{"formula": "Au2Zn2In", "sg": "P4/mbm, No. 127", "xc": "PBEsol+SOC", "ΔEf [eV atom⁻¹]": -0.2}
{"formula": "SrCuMnSe3", "sg": "P2_1/m, No. 11", "case": "neutral v_{Sr}, 24-atom simulation cell, with respect to the elemental phases", "xc": "r2SCAN+rVV10", "remark": "doubtful: it includes the strain energy of another functional's geometry", "formation energy E_f [eV]": 5.0}
{"formula": "(110) VPd5Cu4 surface", "sg": "P4/mmm, No. 123", "case": "8.5 Å thick layer", "xc": "HSE", "average DOS within approximately ±0.2 eV of the Fermi level [states/eV per atom]": 0.227, "spin polarisation in the vicinity of the Fermi level [%]": 8.93, "maximum local spin moment [Bohr magnetons]": 2.480}
{"formula": "Pt2Ni3Al5", "sg": "P4/mmm, No. 123", "xc": "PBEsol+DMFT", "calculated bandgap energy [eV]": 0.0}
{"formula": "Pt7Cu4", "sg": "P-1", "case": "(010) surface, 4.6 Å film", "xc": "HSE", "electron work function [eV]": 5.4}
{"formula": "BeHg2PbS4", "sg": "P-42m, No. 111", "xc": "rMGGAC", "remark": "doubtful", "hole effective mass (harmonic mean over directions) [mₑ]": 0.614}
{"formula": "(100) BaMgBiF surface", "sg": "P4/nmm, No. 129", "case": "11.6 Å thick layer", "xc": "PBEsol+D3", "electron affinity (EA) [eV]": 2.1}
{"formula": "TiTaPt2Al4", "sg": "Pmm2, No. 25", "xc": "r²SCAN", "average DOS within approximately ±0.4 eV of the Fermi level [states/eV per atom]": 0.586}
{"formula": "SrMgZnGa2", "sg": "I-4m2, No. 119", "case": "Ge_{Ga}, 1-in-10 replacement", "xc": "HISS", "average DOS within approximately ±0.4 eV of the Fermi level [states/eV per atom]": 0.314}
{"formula": "Ca2Ir2GeSi", "sg": "P4mm, No. 99", "case": "neutral v_{Ca} (14-fold site), calculated in a cell of 24 atoms", "xc": "r2SCAN+rVV10", "average DOS within approximately ±0.4 eV of the Fermi level [states/eV per atom]": 0.425}
{"formula": "CuAu-ordered copper aluminium disulphide", "case": "Te_{S}, 1-in-32 replacement", "xc": "r2SCAN0", "calculated largest energy gap near the Fermi level [eV]": 3.565, "calculated HOMO-LUMO energy gap ΔEHL [eV]": 3.565, "measured": "undoped CuAlS2 (I-42d): band gap 3.6 eV (direct)"}
{"formula": "MoWIr2Rh6Ni6", "sg": "I-42m, No. 121", "xc": "r2SCAN+rVV10", "ΔEf [eV atom⁻¹]": 0.0}
{"formula": "Y6C2N", "sg": "C2/m, No. 12", "xc": "HSE", "remark": "doubtful: it includes the strain energy of another functional's geometry", "ΔEf [eV atom⁻¹]": -0.7}
{"formula": "(100) Nb2Ni surface", "sg": "I4/mcm, No. 140", "case": "6.2 Å thick layer", "xc": "HSEsol", "average DOS within approximately ±0.2 eV of the Fermi level [states/eV per atom]": 0.863}
{"formula": "L10 NiPt", "xc": "GAM", "average DOS within approximately ±0.4 eV of the Fermi level [states/eV per atom]": 1.339, "spin polarisation in the vicinity of the Fermi level [%]": -62.42, "maximum local spin moment [Bohr magnetons]": 0.836, "measured": "Ni0.5Pt0.5 (alloy, Fm-3m): ordered moment 0.28 μB (for Ni, magnetic diffuse neutron scattering)"}
{"formula": "Ti2MnRh2CuGa2", "sg": "P-4m2, No. 115", "case": "neutral v_{Cu}, calculated in a cell of 32 atoms", "xc": "r²SCAN", "average DOS within approximately ±0.4 eV of the Fermi level [states/eV per atom]": 0.399}